[r²SCAN+rVV10] C15 ZrCo2 in Fd-3m, no. 227: ΔH_f = -0.2 eV/atom; vs measured: formation enthalpy = -107 kJ/mol, or -0.371 eV/atom (298 K, direct synthesis calorimetry)
[G0W0 and the Wannier-Mott model, for the lowest exciton, which may be dark or indirect] Tm2CdS4 in Fd-3m, on the r2SCAN structure (remark: with the binding by the Wannier–Mott model; 4f levels left out): theoretical E_g (optical) = 2.72 eV; vs measured: optical gap = 2.4 eV (spinel, approximate, optical absorption)
[r²SCAN0] holmium nitride (HoN) in Fm-3m, no. 225, using the r²SCAN-relaxed structure (remark: 4f levels left out): theoretical minimum vertical gap between the valence and conduction bands = 2.29 eV; vs measured: HoN (Fm-3m): smallest direct gap = 1.48 eV (film, optical spectroscopy)
[MACE-MPA-0 (a learned potential that was trained on PBE), at its own relaxed structure and not DFT's] Sc5Sn3 in P63/mcm: ΔH_f = -0.7 eV/atom
[HSE06+D3] zincblende mercury selenide: K_0 = 58 GPa; vs measured: bulk modulus = 50 GPa
[r²SCAN+rVV10] disodium octaborate (Na2B8O13) in P2_1/c, no. 14: ΔH_f = -2.6 eV/atom; vs measured: formation enthalpy = -5902.8 kJ/mol (298 K)
[r2SCAN meta-GGA] rhodochrosite (manganese carbonate): theoretical VBM–CBM gap = 3.5 eV
[revPBE+D3] MnPSe3 in R-3 (remark: D3 may have made this false): average volume per atom = 21 Å³/atom
[r²SCAN+D4] alpha-diniobium carbide in Pnma, no. 62: length of lattice vector a = 10.955 Å, b-axis length = 3.088 Å, c-axis length = 4.967 Å
[PBE+D3] lead sesquioxide (Pb2O3) in P2_1/c, no. 14: length of lattice vector a = 7.622 Å, b-axis length = 5.709 Å, c-axis length = 7.867 Å, beta = 112.87 degrees
[MS2] rutile nickel fluoride in P4_2/mnm, no. 136: Ni spin moment = 1.69 μB; vs measured: ordered moment = 1.99 μB (rutile, powder, for Ni, neutron diffraction)
[optB88-vdW] tetragonal Cr5Si3: ΔH_f = -0.2 eV/atom; vs measured: formation enthalpy = -64 kcal/mol (298 K)
[r²SCAN-L] 1T-zirconium diselenide in P-3m1, no. 164: theoretical VBM–CBM gap = 0.7 eV; vs measured: band gap = 1.12 eV (single crystal, optical absorption)
[r2SCAN meta-GGA] LiH in Fm-3m: average volume per atom = 8 Å³/atom; vs measured: volume = 8.16 Å³/atom (diffraction)
[r²SCANh] RbOs2O6 in Fd-3m: average volume per atom = 14 Å³/atom; vs measured: volume = 14.34 Å³/atom (2 K, diffraction)
[r²SCANh] Ca3Fe2Si3O12 garnet: average volume per atom = 11 Å³/atom; vs measured: volume = 10.94 Å³/atom (100 K, diffraction)
[PBE+D3] cubic double perovskite barium yttrium tantalate: average volume per atom = 15 Å³/atom
[r2SCAN meta-GGA] gold(III) chloride (AuCl3) in P2_1/c, no. 14: average volume per atom = 28 Å³/atom; vs measured: volume = 26.81 Å³/atom (diffraction)
[HSE06, corrected for spin-orbit coupling] ScSI in Pmmn, no. 59: ΔH_f = -1.9 eV/atom
[BLYP] TaCl4 in C2/m: ΔH_f = -1.4 eV/atom; vs measured: formation enthalpy = -705 kJ/mol (monoclinic, 298 K)
[MS2] Heusler Ni2MnSn: length of lattice vector a = 5.971 Å; vs measured: a = 6.048 Å (L2_1 (Heusler))
[r²SCAN0] double perovskite lanthanum magnesium titanate: theoretical minimum vertical gap between the valence and conduction bands = 6.12 eV
[r²SCAN+D3] 7M-calcium pyrotantalate: high-frequency dielectric constant = 4.30
[PBE0] RbPb2Br5 in I4/mcm, no. 140, using the r2SCAN-rVV10 relaxed structure: theoretical VBM–CBM gap = 4.5 eV; vs measured: optical gap = 3.51 eV (tetragonal layered, powder, optical absorption spectroscopy)
[DFT-LDA] skutterudite LaRu4Sb12: shear modulus (isotropic average) = 56.3 GPa, polycrystalline Young's modulus E = 145 GPa, ν_iso = 0.286, C11 = 221 GPa, C12 = 58.4 GPa, C13 = 58.4 GPa; vs measured: C11 = 167.6 GPa (single crystal, 77 K, ultrasound)
[revPBE] delafossite copper indium oxide in R-3m, no. 166: average volume per atom = 15 Å³/atom; vs measured: volume = 13.60 Å³/atom (diffraction)
[vdW-DF3-opt2] claudetite (As2O3) in P21/c: length of lattice vector a = 4.524 Å, b-axis length = 12.861 Å, c-axis length = 6.744 Å, beta = 127.11 degrees; vs measured: a = 4.546, b = 13.001 Å (X-ray diffraction, on the paper's own axes)
[MS2] Bi2Mo2O9 in P21/c: theoretical minimum vertical gap between the valence and conduction bands = 2.82 eV; vs measured: optical gap = 2.7 eV (direct transition assumed, diffuse reflectance Tauc plot)
[r²SCAN+rVV10 with independent particles and HSE06's gap] HgSb4S8 in C2/c, no. 15, using the r2SCAN-rVV10 relaxed structure (remark: at long wavelengths): refraction index = 3.21, birefringence = 0.387
[BEEF-vdW] chromium(III) sulfate (Cr2(SO4)3) in R-3, no. 148: length of lattice vector a = 8.239 Å, c-axis length = 22.308 Å; vs measured: a = 8.124, c = 21.944 Å (diffraction)
[r²SCANh] Cs2HgSn3Se8 in P212121: average volume per atom = 35 Å³/atom; vs measured: volume = 33.20 Å³/atom (293 K, diffraction)
[RPBE] Rb2Zn3(SeO3)4 in P21/c: length of lattice vector a = 14.548 Å, b-axis length = 7.753 Å, c-axis length = 15.549 Å, beta = 95.12 degrees